With DFT (r2SCAN), we obtain for monoclinic Ag2Y2SeS3 (Cm) a harmonic mean of the directional hole effective masses of 0.456 m0, an ω_max(Γ) of the simulation cell of 288.4 cm⁻¹ and a formation energy referenced to the C2/m phases of YAgS2 and YAgSe2 of 5.378 meV atom⁻¹.
With PET-MAD-S 1.6 (machine-learned potential), we obtain for InGa4P2As3 (R3m) a cell volume per atom of 22.9 Å³ per atom.
Calculations on orthorhombic GaTiSi (Cmcm) (under biaxial strain of +1.2% in the (001) plane) with DFT-PBEsol yield a density of states N(E) averaged over approximately EF ± 0.2 eV of 0.518 states/eV per atom, a strain energy of 2.971 meV atom⁻¹ and an average in-plane stress (tensile positive) of 2.580 GPa.
Calculations on Al2AsSb (P-4m2) (+2.4% biaxial strain in the (001) plane) with PET-OMAD-S (machine-learned potential) yield a strain energy of 7.804 meV atom⁻¹ and an average in-plane stress (tensile positive) of 1.943 GPa.
Calculations on Ir3Co2 (I4/mmm) with DFT (r2SCAN) yield a density of states N(E) averaged over approximately EF ± 0.4 eV of 1.125 states/eV per atom, a spin polarisation near the Fermi level of -14.17 % and a max. atomic spin moment ms of 1.921 μ_B.
Calculations on rhombohedral SrSi (R-3m) with optB88-vdW yield a computed E_gap of 0.00 eV.
Calculations on rhombohedral SnPS3 (R-3) (uniaxially strained by -3% along [11-20], zero transverse strain) with hybrid DFT (HSE06) yield a computed E_gap of 1.99 eV.
With rSCAN, we obtain for tetragonal InCuSe2 (P-4m2) (under biaxial strain of +1.5% in the (001) plane) a cell volume per atom of 24.8 Å³ per atom. In experiments on unstrained InCuSe2 (I-42d), the volume is 24.24 Å³/atom (diffraction).
Calculations on trigonal AlAg2Lu3 (P-3m1) with PET-OMAD-S (machine-learned potential) yield a minimum optical phonon frequency ω_min at the Γ point (imaginary modes negative) of 52.50 cm⁻¹.
Calculations on WZn7 (Fm-3m) with DFT (LDA) yield a cell volume per atom of 13.2 Å³ per atom.
With hybrid DFT (HSE06), we obtain for tetragonal Hf2GeSb3 (P-4m2) a cell volume per atom of 22.1 Å³ per atom.
With DFT (r2SCAN), we obtain for rhombohedral Mg4BeSSe4 (R3m) (remark: without LO-TO splitting) a highest phonon wavenumber at q = 0 (without LO–TO splitting) of 528 cm⁻¹.
With PBEsol+DMFT, we obtain for tetragonal Pd2YB2C (I4/mmm) a maximum long-time d-shell magnetic moment in the paramagnetic phase of 0.016 μ_B, a highest instantaneous on-site magnetic moment of the d electrons of 0.844 μ_B and a quasiparticle mass renormalization of 1.019.
With r2SCAN+D3(BJ), we obtain for CaMgSn2O6 (Imm2) a total (electronic + ionic) dielectric constant of 23.5.
With PET-OMat-S (machine-learned potential), we obtain for tetragonal InAgRh2 (P4/mmm) (constrained to the Rh2ZnIn lattice) a minimum optical phonon frequency ω_min at the Γ point (imaginary modes negative) of 150.5 cm⁻¹.
With MACE-MPA-0 (machine-learned potential), we obtain for orthorhombic BaSi2 (under biaxial strain of +1.6% in the (010) plane) a strain energy of 2.908 meV atom⁻¹ and an average in-plane stress (tensile positive) of 0.961 GPa.
Calculations on cubic Ti3Sb (Pm-3m) with PET-OMat-S (machine-learned potential) yield a cell volume per atom of 17.8 Å³ per atom. As measured, Ti3Sb (Pm-3n) has a volume of 17.76 Å³/atom (diffraction).
Calculations on tetragonal AuTa (P4/nmm) with DFT (r2SCAN) (remark: doubtful) yield a density of states N(E) averaged over approximately EF ± 0.2 eV of 0.706 states/eV per atom.
With HSEsol, we obtain for orthorhombic AlInPSb (P2221) a computed E_gap of 0.84 eV.
With DFT (r2SCAN), we obtain for MgV4InN2 (P-6m2) a density of states N(E) averaged over approximately EF ± 0.2 eV of 0.717 states/eV per atom.
With DFT (r2SCAN), we obtain for tetragonal ZnPt2ScLa (I-4m2) a density of states N(E) averaged over approximately EF ± 0.2 eV of 0.675 states/eV per atom, an intraband plasma frequency ωp (isotropic average) of 3.763 eV, an ωp (basal plane) of 3.892 eV, a Drude plasma energy ħω_p along the c axis of 3.490 eV, a (ρλ)_avg over directions of 14.43 10⁻¹⁶ Ω m² and a ρλ figure of merit for basal-plane transport of 13.03 10⁻¹⁶ Ω m².
With PET-MAD-S 1.6 (machine-learned potential), we obtain for tetragonal PoAlGaTe4 (I-4) a minimum optical phonon frequency ω_min at the Γ point (imaginary modes negative) of 62.76 cm⁻¹.
With hybrid DFT (HSE06), we obtain for hexagonal Mg3Pd2Sc3Si (P-62m) a bulk modulus B0 of 82 GPa.
With Stillinger-Weber (force field), we obtain for rhombohedral Zn5CdTe6 (R3m) a minimum optical phonon frequency ω_min at the Γ point (imaginary modes negative) of 26.02 cm⁻¹.